Calculated properties

At the HSE06+D3 level, tetragonal AgCuCdSiS4 (I-4) shows a volume per atom of 20 Å³ per atom.

According to DFT (r2SCAN), orthorhombic YAu3Ga (Pnma) has a volumetric mass density of 12.78 g/cm³, a ΔE vs. competing phases of 21 meV atom⁻¹, an E_coh of 4.06 eV/atom and a density of states at the Fermi level of 0.38 per eV per atom.

At the RPBE level, the (103) surface of orthorhombic NaPb2Se3 (Immm) (remark: relaxed again to a volume 10% larger than its try's) shows a CO adsorption energy (RPBE) of -0.09 eV.

At the hybrid DFT (HSE06) level, orthorhombic Cs2(NO2)(NO3) (Ima2) shows a calculated band gap of 4.2 eV.

At the r2SCAN+U level, triclinic AlTi7F24 (P-1) shows a shear modulus G of 26 GPa and a tensile modulus of 55 GPa.

According to DFT (r2SCAN), the (100) surface of tetragonal Cs3W2N5 (I4_1) (remark: may be polar) has a γ_surf of 0.8 J/m2.

According to r2SCAN+rVV10, Li2Ga2TeS3 (C2) has a shear modulus G of 21 GPa and a tensile modulus of 55 GPa.

According to HSE06+D3, tetragonal Zn5SeS4 (I-4m2) has a ΔE_f of -0.9 eV/atom.

According to DFT (r2SCAN), the (201) surface of monoclinic Hf4N5 (C2/m) has a workfunction of 3.1 eV.

At the DFT (r2SCAN) level, the (100) surface of tetragonal MgZrN2 (I4_1/amd) shows an IE (semilocal DFT) of 4.24 eV and an EA (semi-local DFT) of 3.23 eV.

At the DFT (r2SCAN) level, NbRu (P4/mmm) shows a volume per atom of 16 Å³ per atom. Measurements on NbRu (P4/mmm) find a volume of 15.88 Å³/atom (diffraction).

At the the study of doping limits (r2SCAN, against HSE06's band edges) level, rhombohedral MgB9N (R-3m) shows an n-type doping limit (E_CBM − E_F) of 0.04 eV, a p-type Fermi-level pinning energy above the valence-band maximum of -0.57 eV and a lesser of the p-type doping limit above E_V and the n-type doping limit below E_C of -0.57 eV.